- BiZnCs (space group No. 187), (112̄2)-oriented surface: RPBE ionization energy 3.07 eV
- Fe₁₃Si₂ (space group No. 2): DFT-r2SCAN energy of the cheapest swap of two unlike atoms -0.21 eV
- Cu₂BaGeTe₄ (space group No. 40): r²SCAN+rVV10 bulk modulus 28 GPa
- CrO3 (space group Ama2): DFT-r2SCAN static dielectric constant 6.0
- Co₅Si₂B (space group No. 140), dilute limit of Ge doping: DFT-r2SCAN heat of solution of Ge 0.06 eV, heat of solution of Ge at saturation 0.27 eV, change of volume by one atom of Ge 2.9 Å³
- CrHoO₄Cl (space group No. 12): DFT-HSE06 (remark: 4f levels left out) calculated least direct gap 2.75 eV, calculated band gap with spin-orbit coupling 2.39 eV
- MgCd3O4 (space group P-43m): HSE06 with spin-orbit coupling where it matters, over all directions electron effective mass 0.25 electron masses
- cubic CdS (space group No. 216), K at an interstitial site: a hydrogen-like model (on r²SCAN's band mass) (remark: a hydrogen-like estimate) defect's donor level, below the conduction-band bottom 0.03 eV, defect's deepest level, from the nearer band edge 0.03 eV
- Al₂InAu₆ (space group No. 139): r²SCAN+rVV10 density 14.61 g/cm³, energy above competing phases 38 meV/atom, cohesive energy 3.90 eV/atom, states at Fermi level 0.25 per eV per atom
- TlRuLa₃ (space group No. 62): DFT-r2SCAN formation energy -0.41 eV per atom
- Lu₂CaO₄ (space group No. 62): r²SCAN, for its lowest face surface energy 1.09 J/m², ionisation energy of the face 5.60 eV
- BaAl2Ge2 (space group Pnma): r²SCAN+rVV10 density 4.69 g/cm³, cohesive energy 4.07 eV/atom, states at Fermi level 0.057 per eV per atom
- AlCe₂Ge₆ (space group No. 12): DFT-r2SCAN volume 21.3 Å³ per atom
- 1T''-NbTe₂, scheme: MBD-FI, parts: layers: HSE06+MBD-FI (on r²SCAN+rVV10's structures) exfoliation energy in HSE06+MBD-FI 30.25 meV/Å²
- KPd2Hg3 (space group P6/mmm): DFT-r2SCAN magnetic moment 0.00 μB per atom
- AgCd2GaSe4 (space group I-42m), neutral Se vacancy, Se-rich: r²SCAN+rVV10 formation energy 2.67 eV
- SnTi₇Pb₂₄O₄₀ (space group No. 1): PBE0 band gap by PBE0 4.16 eV
- Sn₆ScTe₈ (space group No. 148), (011̄5)-oriented surface: r²SCAN+rVV10 ionization energy 5.03 eV
- La₂Sr₂O₅ (space group No. 63), (130)-oriented surface, on: cation: DFT-r2SCAN (remark: with the H2O split) adsorption energy of H2O on a metal or metalloid ion -1.92 eV, adsorption energy of H2O on a metal or metalloid ion less that of NH3 -1.20 eV
- MnEuSrO₄ (space group No. 107): r²SCANh (remark: the magnetic order is undecided) largest atomic moment 6.34 μB, magnetisation 0.39 T, lead of parallel spins over the best other order 0.0 meV per magnetic atom
- Ga₃BaLi₂ (space group No. 63), (110)-oriented surface: RPBE adsorption energy of N by RPBE -0.36 eV
- zircon-type VLuO₄: DFT-HSE06 calculated least direct gap 4.59 eV, density 6.26 g/cm³, energy above competing phases -192 meV/atom; vs experiment: band gap = 3.87 eV (luminescence excitation spectra), density = 6.266 g/cm³ (zircon-type, single crystal, 296 K, X-ray density, single-crystal X-ray diffraction)
- NbAlO₄ (space group No. 109), neutral O monovacancy: DFT-r2SCAN change of the net moment by a vacancy 1.59 μB
- Ti₃Ge (space group No. 82), (210)-oriented surface: DFT (LDA) work function 4.24 eV